compound & space group & theory & result & experiment \\
\hline
InPd$_6$Sm & P4/mmm & r²SCAN & density 11.12 g/cc; E$_{hull}$ (compound itself excluded from the hull) 19 meV per atom; density of states at the Fermi energy 0.53 per eV per atom & - \\
K2BeCl4 & Fd-3m & r2SCAN+rVV10 & density 2.09 g/cc; atomisation energy per atom 3.56 eV atom⁻¹ & - \\
Mg7Si3Te & R3m & r²SCAN & density 2.43 g/cc; atomisation energy per atom 2.82 eV atom⁻¹ & - \\
CsLu2O3(OH) & I4mm & HSE & theoretical electronic band gap 4.18 eV & - \\
RuCr & Cmcm & r²SCAN & shear modulus of elasticity 93 GPa; elastic modulus (E) 240 GPa & - \\
Ni$_2$RbO$_4$ & R$\bar{3}$m & r2SCAN+U & magnetic moment 0.00 μ_B/atom & - \\
VRbCl$_3$ & P6$_3$/mmc & r2SCAN+rVV10 & density 3.25 g/cc; E$_{hull}$ (compound itself excluded from the hull) -46 meV per atom; atomisation energy per atom 3.99 eV atom⁻¹ & - \\
PdCuO$_2$ & Pmna & r²SCAN & shear modulus of elasticity 41 GPa; elastic modulus (E) 115 GPa & - \\
KAuS & Cmcm & HSE06+D3 & volume per atom 25.3 Å³/atom & volume = 26.89 Å³/atom (diffraction) \\
Zr$_2$SrN$_2$Br$_4$ & P2$_1$/m & r2SCAN+rVV10 & density 4.30 g/cc; E$_{hull}$ (compound itself excluded from the hull) 78 meV per atom; atomisation energy per atom 5.30 eV atom⁻¹ & - \\
RuCrBr$_6$ & P$\bar{6}$2m & r2SCAN+U+rVV10 & theoretical electronic band gap 0.49 eV & - \\
GaIrOsMn & F$\bar{4}$3m & GGA-PBEsol & magnetic polarization (J = μ_0M) from PBEsol 0.00 T & - \\